Compound & Symmetry & System & Theory & Remark & Result & experiment \\
\hline
VPd6In & No. 123 & - & rVV10 & - & formation enthalpy -0.3 eV per atom & - \\
Ca3Ti2O7 & No. 36 & -0.75% (001) biaxial strain & DFT-r2SCAN & - & atomic volume 12 A^3/atom & - \\
HgIn2S4 & I-4 & - & PBEsol+D3 & - & elastic stiffness constant C13 33.20 GPa; elastic stiffness constant C33 52.21 GPa; elastic stiffness constant C44 26.74 GPa; ν_VRH 0.308; aggregate compressional wave velocity VP 3.359 km s⁻¹; shear sound speed (polycrystalline) 1.771 km s⁻¹ & - \\
Ti2Te & P63/mmc & - & r2SCAN+SOC & - & atomic volume 20 A^3/atom & - \\
ordered inverse spinel zinc orthotitanate & - & -1.5% (001) biaxial strain & DFT-HSE06 & - & computed smallest direct gap 4.142 eV; strain energy per atom 3.445 meV atom⁻¹; average in-plane stress (σxx + σyy)/2 (tensile > 0) -3.213 GPa & unstrained Zn2TiO4 (cubic inverse spinel, Fd-3m): optical gap = 3.44 eV (direct Tauc plot, phase assigned within multiphase powder, diffuse reflectance Tauc plot) \\
HfGeO4 & Cmmm & - & DFT (LDA) & - & atomic volume 11 A^3/atom & HfGeO4 (I41/a): volume = 10.34 Å³/atom (diffraction) \\
ZrCuSi & No. 194 & - & optB86b-vdW & - & computed bandgap 0.0 eV & - \\
CH7F5N6O2S & No. 2 & at p = 3 GPa & mBEEF & doubtful & mh* (harmonic average over directions) 6.659 m_e & - \\